Computed values

We ran PET-OMat-S (machine-learned potential) on TiMoNi$_{3}$Al$_{3}$ (R3m) (remark: without LO-TO splitting) and found that its highest-frequency Γ mode without LO–TO splitting is 328 cm-1.

We ran PET-OMat-S+D3(BJ) (machine-learned potential) on AsPN$_{2}$Cl$_{4}$ (Cm) (remark: without LO-TO splitting) and found that its highest-frequency Γ mode without LO–TO splitting is 1080 cm-1.

When Rb$_{2}$Sn$_{2}$O$_{3}$ (R$\bar{3}$m) (same cell size and shape as K$_{2}$Sn$_{2}$O$_{3}$) is calculated with DFT-PBE (remark: without LO-TO splitting), the highest-frequency Γ mode without LO–TO splitting is 664 cm-1.

When cubic strontium titanium trioxide (Pm$\bar{3}$m) (+2% [110] uniaxial strain) is calculated with DFT-PBEsol (remark: without LO-TO splitting), the highest-frequency Γ mode without LO–TO splitting is 534 cm-1. Experimentally, unstrained SrTiO3 (cubic perovskite, Pm-3m) has a highest zone-centre phonon of 546 cm⁻¹ (earlier experimental reports).

When HfSnTe4 (P-4m2) is calculated with MACE-MPA-0 (machine-learned potential) (remark: doubtful; without LO-TO splitting), the highest-frequency Γ mode without LO–TO splitting is 114 cm-1.

We ran MACE-MPA-0 (machine-learned potential) on Cr$_{2}$VAs$_{2}$I$_{2}$ (C2/m) (remark: without LO-TO splitting) and found that its highest-frequency Γ mode without LO–TO splitting is 220 cm-1.

We ran PET-OMat-S (machine-learned potential) on FeRh$_{2}$Pd (P4mm) (remark: without LO-TO splitting) and found that its highest-frequency Γ mode without LO–TO splitting is 231 cm-1.

When D022-TiGa$_{3}$ (I4/mmm) is calculated with PET-MAD-S 1.6 (machine-learned potential) (remark: without LO-TO splitting), the highest-frequency Γ mode without LO–TO splitting is 265 cm-1.

When SrF2 (Pnma) (+2.4% shear strain between [001] and [010]) is calculated with DFT-PBE (remark: without LO-TO splitting), the highest-frequency Γ mode without LO–TO splitting is 354 cm-1. Experiment gives unstrained SrF2 (fluorite, Fm-3m) a highest zone-centre phonon of 383 cm⁻¹ (300 K).

When RuCoSi2 (P21) is calculated with MACE-MPA-0 (machine-learned potential) (remark: without LO-TO splitting), the highest-frequency Γ mode without LO–TO splitting is 431 cm-1.

When CsGeI3 (R3m) (+1% biaxial strain in the (11-20) plane) is calculated with DFT-PBEsol (remark: without LO-TO splitting), the highest-frequency Γ mode without LO–TO splitting is 134 cm-1.

When HfTa$_{5}$C$_{6}$ (P$\bar{3}$m1) is calculated with PET-OMAD-S (machine-learned potential) (remark: without LO-TO splitting), the highest-frequency Γ mode without LO–TO splitting is 700 cm-1.

We ran r2SCAN+rVV10 on MoSnS$_{4}$ (P2/m) (remark: without LO-TO splitting) and found that its highest-frequency Γ mode without LO–TO splitting is 347 cm-1.

We ran DFT-PBEsol on a sheet of WS2 (+1% biaxial strain in its plane) (remark: without LO-TO splitting) and found that its highest-frequency Γ mode without LO–TO splitting is 433 cm-1.

We ran MACE-MPA-0 (machine-learned potential) on K2AgCoF6 (Fm-3m) (remark: without LO-TO splitting) and found that its highest-frequency Γ mode without LO–TO splitting is 389 cm-1.

When Y2InN3 (P-3m1) is calculated with DFT (LDA) (remark: without LO-TO splitting), the highest-frequency Γ mode without LO–TO splitting is 575 cm-1.

We ran PBE+D3(BJ) on 2H-SnS2 (P-3m1) (+0.8% biaxial strain in the (0001) plane) (remark: without LO-TO splitting) and found that its highest-frequency Γ mode without LO–TO splitting is 329 cm-1. Experimentally, unstrained SnS2 (P-3m1) has a highest zone-centre phonon of 339 cm⁻¹ (single crystal, room-temperature far-infrared reflectivity).

We ran DFT-PBEsol on Ge$_{5}$Si (Imm2) (-0.5% (001) biaxial strain) (remark: without LO-TO splitting) and found that its highest-frequency Γ mode without LO–TO splitting is 392 cm-1.

When Sn2CGe (P-4m2) is calculated with PET-OMAD-S (machine-learned potential) (remark: without LO-TO splitting), the highest-frequency Γ mode without LO–TO splitting is 485 cm-1.

When SnSi3 (P3m1) (+1.6% uniaxial strain along [11-20], other dimensions held) is calculated with PET-OMAD-S (machine-learned potential) (remark: without LO-TO splitting), the highest-frequency Γ mode without LO–TO splitting is 436 cm-1.

We ran DFT-PBE on wurtzite SiGe (+2.4% (10$\bar{1}$0) biaxial strain) (remark: without LO-TO splitting) and found that its highest-frequency Γ mode without LO–TO splitting is 388 cm-1. In the lab, Si0.5Ge0.5 (diamond-type random alloy, Fd-3m) shows a highest zone-centre phonon of 490 cm⁻¹ (film, 300 K, Raman scattering).

When ZnSnO$_{3}$ (zinc tin trioxide) (R32) is calculated with DFT-PBEsol (remark: without LO-TO splitting), the highest-frequency Γ mode without LO–TO splitting is 642 cm-1.

When AlBNSb (P$\bar{6}$m2) is calculated with PET-MAD-S 1.6+D3(BJ) (machine-learned potential) (remark: without LO-TO splitting), the highest-frequency Γ mode without LO–TO splitting is 952 cm-1.

When Co$_{6}$TaGeSi (P$\bar{6}$) is calculated with MACE-MPA-0 (machine-learned potential) (remark: without LO-TO splitting), the highest-frequency Γ mode without LO–TO splitting is 297 cm-1.